| Formula | Symmetry | Case | Functional | Remark | Result | experimental value |
|---|---|---|---|---|---|---|
| C₃H₆O | No. 14 | - | HSE06+BSE | - | binding energy of the first direct exciton 3.871 eV; lowest bright exciton energy 3.852 eV | - |
| C₂MgN₂Se₂ | No. 14 | at a pressure of 1.5 GPa | HSE06+BSE | - | binding energy of the first direct exciton 0.726 eV; refractive index at 589 nm including excitonic effects 2.234 | - |
| PF₃ | No. 40 | -0.75% isotropic strain within the (100) plane | G0W0+BSE | - | binding energy of the first direct exciton 2.829 eV; lowest bright exciton energy 7.589 eV; refractive index at 589 nm including excitonic effects 1.403 | - |
| NaHTe | P4/nmm | - | HSE06+BSE | - | binding energy of the first direct exciton 0.743 eV; lowest bright exciton energy 2.418 eV | - |
| hexagonal LiO | - | -4.5% isotropic strain within the (101̄0) plane | G0W0+BSE | - | binding energy of the first direct exciton 2.543 eV; lowest bright exciton energy 6.423 eV; refractive index at 589 nm including excitonic effects 1.623 | - |
| C₁₆H₁₁IO | No. 1 | - | HSE06+BSE | - | binding energy of the first direct exciton 1.893 eV; lowest bright exciton energy 2.279 eV | - |
| C₂N₂ | No. 61 | (001) biaxial strain, ε∥ = +2%, ε⊥ = 0 | G0W0+BSE | - | binding energy of the first direct exciton 4.158 eV; lowest bright exciton energy 6.500 eV; refractive index at 589 nm including excitonic effects 1.506 | C2N2 (Pbca): refractive index 1.462 (film, at 670 nm, 100 K, two-laser interferometry) |
| ULa₆O₁₂ | No. 148 | - | HSE06+BSE | doubtful | binding energy of the first direct exciton 1.208 eV | - |